Calculated properties

- barium lanthanum telluride (BaLaTe2) (space group P4/mmm): MACE-MPA-0 (machine-learned potential) elastic constant C44 14.55 GPa, Poisson's ratio (Hill average) 0.266, longitudinal speed of sound in a polycrystal 3.575 km/s, transverse speed of sound in a polycrystal 2.018 km/s, elastic Debye temperature 198.2 K
- zirconium nickel silicide (ZrNiSi) (space group P-62m): r²SCAN+rVV10+SOC calculated band gap 0.00 eV
- Sb3AlNAs3 (space group Cm): r2SCAN (remark: doubtful: it relaxed to a cell whose proportions differ from the given one's by over 8%) lowest optical phonon at the zone centre (negative if imaginary) 29.35 cm⁻¹
- cadmium nickel silicide (Cd2Ni3Si) (space group R-3m), at the lattice parameters of Mg2Ni3Si: r2SCAN (remark: without LO-TO splitting) top optical phonon 422 cm-1
- barium zinc oxide (Ba2ZnO3) (space group Pnma): AM05 calculated smallest direct gap 2.570 eV
- RbCl2F (space group P4/mmm), +0.5% axial strain in the [100] direction: HSE06 calculated band gap 4.16 eV
- intermetallic Nb3Pd (space group Pm-3n): HSE06 (remark: doubtful: it includes the strain energy of another functional's geometry) energy of formation -0.22 eV/atom
- lithium yttrium silver phosphide (LiYAg2P2) (space group P-3m1): PBEsol (remark: without LO-TO splitting) top optical phonon 346 cm-1
- SrCaMgS3 (space group C2/c): M08-HX calculated smallest direct gap 6.144 eV
- Zn4Al3GaP4O4 (space group P1): r²SCAN0 (remark: doubtful: it includes the strain energy of another functional's geometry) energy of mixing from ZnGaPO and ZnAlPO in the Pca21 structure 0.235 meV/atom
- Rb2Mg2PSb (space group P4mm): PET-OMat-S (machine-learned potential) energy of formation -0.57 eV/atom
- HgMn3S2Te2 (space group Cm): PBEsol largest spin moment on one atom 3.963 μB
- MgHg3S2Te2 (space group Pm): MN15 calculated smallest direct gap 1.474 eV
- TiSn2S4Se2 (space group P-3m1): r²SCAN+rVV10 bulk modulus 36 GPa
- strontium tin fluoride (SrSnF6) (space group Fm-3m): PET-MAD-S 1.6 (machine-learned potential) bulk modulus 52 GPa
- hafnium indium telluride (HfInTe2) (space group R-3m), at the lattice parameters of HfInSe2: PBEsol resistivity times mean free path, ρλ (in the basal plane) 14.20 10⁻¹⁶ Ω m², resistivity times mean free path, ρλ (along c) 17.09 10⁻¹⁶ Ω m²
- zinc diarsenide (ZnAs2) (space group I4122): r2SCAN energy of formation -0.15 eV/atom; vs experiment: ZnAs2 (P21/c): formation enthalpy -73.61 kJ/mol (emf of a molten-salt cell)
- orthorhombic osmium diboride, +1% (001) biaxial strain: HSEsol density of states within about 0.2 eV of the Fermi level 0.132 states/eV per atom, energy relative to the unstrained cell 4.138 meV/atom, mean in-plane stress, positive in tension 7.227 GPa
- cadmium mercury beryllium telluride (CdHgBe2Te4) (space group P3m1): PBEsol elastic Debye temperature 195.6 K
- cesium lithium tantalum sulfide (CsLi2TaS4) (space group I-42m): PET-MAD-S 1.6 (machine-learned potential) energy of formation -1.40 eV/atom
- intermetallic HfZrMoAu (space group F-43m): r2SCAN lowest optical phonon at the zone centre (negative if imaginary) 119.9 cm⁻¹, electron-phonon coupling constant λ 0.415, electrons' mean free path at 300 K 5.194 nm
- In3Ga2P2Sb3 (space group R3m), +0.5% axial strain in the [0001] direction: r2SCAN (remark: without LO-TO splitting) top optical phonon 317 cm-1
- KAg2PTe4 (space group I-42m): PBEsol hole mass (harmonic mean over directions) 0.549 m_e
- sodium lithium bismuth bromide (NaLi2BiBr6) (space group R-3), +1.5% (0001) biaxial strain: PBEsol (remark: without LO-TO splitting) top optical phonon 253 cm-1